1. CoNi3SiGe (#187): MGGAC reflectivity R(λ = 589 nm) 50.72 %, index of refraction at 589 nm 2.342, optical constant k at λ = 589 nm 2.800, index of refraction at 193 nm 2.244, optical constant k at λ = 193 nm 2.320
2. magnesium zinc gallium oxide MgZnGa4O8 (#38): MACE-MPA-0+D3(BJ) (machine-learned potential) (remark: without LO-TO splitting) highest optical phonon frequency at Γ 668 cm^-1
3. scandium potassium tin sulfide ScKSnS4 (#74): PET-OMat-S (machine-learned potential) heat of formation -1.03 eV per atom
4. TiMoReSe6 (Cm), -3.6% biaxial strain in the (010) plane: HSE06 hybrid DFT theoretical energy band gap 0.00 eV
5. Co2CuIn (P4/mmm): DFT (PBEsol) (remark: doubtful: it relaxed to a cell whose proportions differ from the given one's by over 8%) lowest zone-center optical phonon frequency (negative if imaginary) 75.86 cm^-1, reflectivity R(λ = 589 nm) 57.21 %, index of refraction at 589 nm 2.208, optical constant k at λ = 589 nm 3.217, index of refraction at 193 nm 1.292, optical constant k at λ = 193 nm 2.010
6. As2SSe2 (#166), +1.2% [11-20] uniaxial strain: TM (remark: doubtful) directional harmonic mean hole mass ⟨1/m_h*⟩⁻¹ 0.377 m_e
7. Pt2Ge2TeSe (#4), -2% [010] uniaxial strain: DFT (PBEsol) strain energy per atom 5.610 meV/atom, uniaxial normal stress (compression negative) -4.558 GPa
8. TaSnTeS2Se (Cm): HSE06 hybrid DFT DOS near E_F (about ±0.4 eV) 0.264 states/eV per atom
9. manganese iodide MnI2 (#12), constrained to the MnAt2 lattice: r²SCAN+D3(BJ) average electron effective mass 0.95 m_e
10. intermetallic Ti2W10Al3Cu (#42), biaxial ε_∥ = +3%, (001) plane: HSE06 hybrid DFT theoretical energy band gap 0.00 eV
11. strontium lead telluride SrPb5Te6 (#12): MACE-MPA-0 (machine-learned potential) cell volume per atom 36.0 Å³/atom
12. Hf2VS2Se4 (#164), +0.8% [0001] uniaxial strain: HSE06+D3(BJ) maximum site-projected spin moment 1.316 Bohr magnetons, strain energy per atom 0.221 meV/atom, uniaxial normal stress (compression negative) 0.408 GPa
13. Zr4NO (#47): r2SCAN meta-GGA mass per unit volume 6.797 g/cm³, mean nearest-neighbour (NN) spacing 2.238 Å
14. intermetallic CaYLi2In2 (#164): HSE12s DOS near E_F (about ±0.2 eV) 0.507 states/eV per atom
15. SnWS2Se2 (Pm), at 4 GPa: HSE06 hybrid DFT theoretical energy band gap 0.00 eV
16. chalcopyrite CuAlS2, biaxial ε_∥ = +1%, (001) plane: DFT (PBEsol) cell volume per atom 18.2 Å³/atom [lab value: unstrained CuAlS2 (I-42d): volume 18.57 Å³/atom (diffraction)]
17. ordered Mg0.5Cd0.5S (#115): r2SCAN meta-GGA c13 54.07 GPa, c33 72.52 GPa, c44 28.49 GPa, Poisson's ratio from the Hill-averaged bulk and shear moduli 0.359, isotropic aggregate V_P 4.975 km s⁻¹, S-wave velocity of the polycrystalline material 2.333 km s⁻¹
18. HgB4O7 (Cmcm): DFT (PBEsol) (remark: without LO-TO splitting) highest optical phonon frequency at Γ 1184 cm^-1
19. intermetallic RuNiCu3Al5 (#99): MACE-MPA-0 (machine-learned potential) compression modulus 146 GPa
20. HgMg3Se3Te (P3m1): r2SCAN meta-GGA directional harmonic mean hole mass ⟨1/m_h*⟩⁻¹ 0.288 m_e
21. intermetallic Pd2Co3Ni2 (#160), biaxial ε_∥ = -1%, (11-20) plane: EAM (force field) strain energy per atom 2.143 meV/atom, average in-plane stress (tensile positive) -2.804 GPa
22. intermetallic LiCu8 (#139): SevenNet-l3i5 (machine-learned potential) lowest zone-center optical phonon frequency (negative if imaginary) 137.1 cm^-1
23. intermetallic Ta4ZrFe5 (#123), under an applied pressure of 6 GPa: DFT (PBEsol) cell volume per atom 13.8 Å³/atom
24. GaAl6Sb4As3 (R3m): GW (G₀W₀@PBE) theoretical minimum vertical band gap 1.025 eV